[r2SCAN] MnBe3 in P4/mmm: density = 3.93 g/cm³, energy above competing phases = 72 meV/atom, cohesive energy = 3.77 eV/atom, states at Fermi level = 0.32 per eV per atom
[r2SCAN] NaGaH4 in Cmcm: energy of formation = -0.07 eV/atom
[HSE06+D3] ordered HfSe0.5S2.5 in Pm: net moment = 0.00 μB/atom
[r2SCAN] Na2CoO3 in Fddd: density = 4.29 g/cm³, energy above competing phases = 14 meV/atom, cohesive energy = 4.02 eV/atom
[r2SCAN] Gd2Ir5Be2Sn in P4/mbm: largest atomic moment = 7.02 μB, magnetisation = 1.05 T, size of the spin polarisation at Fermi level = 11 %, lead of parallel spins over the best other order = 8 meV per magnetic atom
[r2SCAN+U] BiCoF6 in P-1: net moment = 0.00 μB/atom
[r2SCAN+U] AgMnF3 in C2/m (remark: the magnetic order is undecided): net moment = 1.00 μB/atom
[PBE] sodium borohydride in Cmc21: net moment = 0.00 μB/atom
[PBE] Ta9Os9Rh2 in I4/m: density = 18.31 g/cm³, energy above competing phases = -3 meV/atom, cohesive energy = 8.33 eV/atom, states at Fermi level = 0.57 per eV per atom
[PBE] sodium tetraiodoindate in F222: energy of formation = -0.77 eV/atom
[HSE06] Rb2TlPBr6 in Fm-3m: computed least direct gap = 1.05 eV
[HSE06] copper selenophosphate in Pmn21: computed least direct gap = 1.07 eV; vs measured: band gap 1.35 eV (optical band gap)
[r2SCAN] HfZr2W6 in I41/amd: shear modulus = 96.1 GPa, Young's modulus = 253 GPa
[r2SCAN+U] Na2Fe(O2)(PO4) in P21/m: energy of formation = -1.97 eV/atom
[r2SCAN+rVV10] Cs2SnI2Cl4 in I4/mmm: net moment = 0.00 μB/atom
[HSE06] NiGaO(AsO4) in C2/c: largest atomic moment = 1.72 μB, magnetisation = 0.00 T, lead of parallel spins over the best other order = -1 meV per magnetic atom
[r2SCAN] Rb2CuO2 in Immm: density = 3.92 g/cm³, cohesive energy = 3.33 eV/atom
[r2SCAN] CoAg8O in P4/nmm: energy of formation = -0.15 eV/atom
[r2SCAN+U] CsV2O5 in P4/nmm: volume = 19.8 Å³/atom; vs measured: CsV2O5 (P21/c): volume 16.89 Å³/atom (diffraction)
[HSE06] CsAgHgTe2 in Cmme: computed band gap = 1.66 eV
[r2SCAN] LaPtAlSi2 in I4mm: computed band gap = 0.00 eV
[HSE06] CsCu2P in R-3m: computed band gap = 2.34 eV
[r2SCAN] NaFe2P2 in I4/mmm: largest atomic moment = 1.80 μB, magnetisation = 0.00 T, size of the spin polarisation at Fermi level = 0.0 %, lead of parallel spins over the best other order = -24 meV per magnetic atom
[PBE] FeSnSe2 in P21/m: energy of formation = -0.33 eV/atom
[r2SCAN] Lu4RhCd in F-43m: energy of formation = -0.52 eV/atom
[r2SCAN+U fit to orders] CoMn2F6 in C2/m, transition: Curie: Curie-Weiss temperature by the fit to orders = -63 K
[HSE06] MgCuAs in Pnma: volume = 16.4 Å³/atom; vs measured: MgCuAs (P4/nmm): volume 16.31 Å³/atom (diffraction)
[r2SCAN] CsBiF6 in R-3: energy to give off F2 = 2.64 eV per molecule, mass that the first step gives off as F2 = 6.3 %
[r2SCAN] chalcopyrite copper iron sulfide: largest altermagnetic splitting = 0.15 eV, lead of the best altermagnetic order over the best other = 66.5 meV per magnetic atom
[r2SCAN+U] CoMnFeO4 in Imma: density = 5.13 g/cm³
[r2SCAN] CoFeVO4 in Cm: largest atomic moment = 3.70 μB, magnetisation = 0.00 T, lead of parallel spins over the best other order = -156 meV per magnetic atom
[LAK] SrCa2P2 in P-3m1: density = 2.64 g/cm³